Calculated properties

## SiBr2 (space group C2/c)
r2SCAN+rVV10 results
volume: 33.5 Å³ per atom
measured: volume 34.42 Å³/atom (250 K, diffraction)

## Pb2Rb3Br3Cl4 (space group Imm2)
r2SCAN+rVV10 results
volume: 37.1 Å³ per atom

## ZnH2C4O4 (space group C2/c)
r2SCAN results
volume: 10.9 Å³ per atom
measured: volume 10.84 Å³/atom (298 K, diffraction)

## TiZnF6 (space group Fm-3m)
r2SCAN results
volume: 14.6 Å³ per atom

## Pt6Pd6Ca (space group Immm)
r2SCAN results
volume: 16.6 Å³ per atom

## Cu5Pt5La2 (space group Pmmm)
r2SCAN results
volume: 16.9 Å³ per atom

## Ni5Pt6Al (space group C2/m)
r2SCAN results
volume: 13.3 Å³ per atom

## HfAg2K2Te4 (space group C222)
r2SCAN+rVV10 results
volume: 33.0 Å³ per atom

## GaBiAg2S4 (space group Pmn2_1)
r2SCAN results
volume: 24.0 Å³ per atom

## Ca3Ge3Si (space group C2/m)
r2SCAN results
volume: 23.0 Å³ per atom

## CoFeLa2Ge2C (space group Cm)
r2SCAN results
volume: 18.8 Å³ per atom

## ordered W0.75Mo0.25Te0.5Se1.5 (space group P-6m2)
r2SCAN+rVV10 results
volume: 21.8 Å³ per atom

## Cu10Ni2Ca (space group Fmmm)
r2SCAN results
volume: 12.7 Å³ per atom

## PdNiSc2 (space group Fm-3m)
r2SCAN results
volume: 16.8 Å³ per atom

## Cu6Pd2Ge (space group C2/m)
r2SCAN results
volume: 13.0 Å³ per atom

## MnLiCl3 (space group R-3)
r2SCAN+U results
volume: 20.7 Å³ per atom

## NbNiRhGa (space group I-4m2)
r2SCAN results
volume: 14.1 Å³ per atom

## Al37Cu2Fe12 (space group Cm)
r2SCAN results
volume: 14.1 Å³ per atom

## AlPS4 (space group P2_1/c)
r2SCAN+rVV10 results
volume: 23.1 Å³ per atom
measured: AlPS4 (P222): volume 23.99 Å³/atom (diffraction)

## Au6Ag2Pt (space group C2/m)
r2SCAN results
volume: 17.4 Å³ per atom

## GdRbP2S6 (space group P-1)
r2SCAN+rVV10 results
volume: 24.2 Å³ per atom

## Ba2HOBr (space group P3m1)
r2SCAN+rVV10 results
volume: 25.9 Å³ per atom

## MgCeS3 (space group P2_1/m)
r2SCAN results
volume: 21.3 Å³ per atom

## C14H14MoO6 (space group P-1)
r2SCAN+rVV10 results
volume: 9.7 Å³ per atom